Compound & Space group & Case & Functional & Remark & Result & expt. \\
\hline
Ta3O6N & Pa-3 & - & DFT-HSE06 & - & magnetic moment per atom 0.00 μB/atom & - \\
Ta$_{7}$N$_{9}$ & #71 & - & DFT-r2SCAN & - & formation energy from the elements -1.20 eV/atom & - \\
Li$_{6}$MgTe$_{4}$ & #115 & H in an interstitial position ($\mathrm{H_{i}}$) & DFT-r2SCAN & - & interstitial hydrogen binding energy -1.89 eV; V(host + one H atom) − V(host) 3.8 Å3; change in total magnetization of the cell upon insertion of one H atom 1 μB & - \\
tetragonal DyNbO$_{4}$ & - & - & DFT-HSE06 & 4f levels left out & computed bandgap energy 5.45 eV & DyNbO4 (C2/c): optical gap 4.93 eV (from a fit with excitons, not a Tauc plot, at room temperature, by diffuse reflectance, on a powder) \\
YW$_{2}$MoO$_{8}$ & #13 & - & r²SCAN+U & - & formation energy from the elements -2.49 eV/atom & - \\
K9Al3H4F14 & P21/c & - & DFT-HSE06 & - & computed bandgap energy 5.11 eV & - \\
Ba$_{2}$Ca$_{2}$LaFe$_{5}$O$_{13}$ & #46 & (3 1 0) surface plane & r²SCAN+U & may be polar & surface energy per unit area 1.30 J/m2 & - \\
InVO$_{4}$ & #141 & - & DFT-r2SCAN & - & computed bandgap energy 3.01 eV & - \\
Pt27Cu5 & P4/mmm & (100) surface & DFT-r2SCAN & - & surface energy per unit area 2.04 J/m2 & - \\
PdCu6 & R-3m & - & RPBE & - & adsorption energy of atomic sulfur at the GGA-RPBE level -1.23 eV & - \\
RaB$_{2}$O$_{4}$ & #60 & - & r²SCAN+rVV10 & - & mass density 5.00 g/cm³; energy of cohesion 6.53 eV/atom & - \\
Cu$_{2}$Al$_{2}$O$_{5}$ & #33 & - & r²SCAN+U & - & mass density 5.18 g/cm³; energy above the convex hull of competing phases 94 meV/atom & - \\
Mg$_{31}$SnTe$_{24}$S$_{8}$ & #35 & - & HSEsol & - & formation energy from the elements -1.09 eV/atom & - \\
Mg$_{3}$VS$_{4}$ & #65 & - & DFT-r2SCAN & - & compression modulus 84 GPa & - \\
Hf$_{4}$AgHg & #123 & (0 0 1) surface plane & r²SCAN+rVV10 & - & surface energy per unit area 1.77 J/m2 & - \\
CaMgMo$_{6}$S$_{8}$ & #1 & - & r²SCAN+rVV10 & - & compression modulus 78 GPa & - \\
CuW2N3 & P-3m1 & - & DFT-r2SCAN & - & formation energy from the elements -0.34 eV/atom & - \\
Zr$_{8}$AgAl$_{2}$Pb$_{4}$N$_{4}$ & #6 & - & DFT-PBEsol & - & average volume per atom 18.8 Å³/atom & - \\
CuZn32Se32 & R3m & - & DFT-r2SCAN & - & formation energy from the elements -0.79 eV/atom & - \\
Cs$_{2}$Cu$_{6}$S$_{5}$ & #139 & - & DFT-r2SCAN & - & compression modulus 47 GPa & - \\
Hf$_{2}$Ta$_{3}$CuC$_{4}$N$_{2}$ & #166 & - & DFT-r2SCAN & - & magnetic moment per atom 0.00 μB/atom & - \\
Mg$_{15}$MnSe$_{16}$ & #229 & - & DFT-r2SCAN & the magnetic order is undecided & maximum magnetic moment on an individual atom 4.46 μB; magnetization 0.09 T; energy of the lowest non-ferromagnetic order relative to the ferromagnetic state 0.0 meV per magnetic atom & - \\
beta-CsBiS$_{2}$ & #14 & - & DFT-r2SCAN & - & mass density 4.86 g/cm³; energy of cohesion 3.11 eV/atom & - \\
K$_{5}$Mo$_{3}$O$_{11}$(OH) & #2 & - & DFT-r2SCAN & - & mass density 3.16 g/cm³; energy above the convex hull of competing phases 29 meV/atom; energy of cohesion 4.90 eV/atom & - \\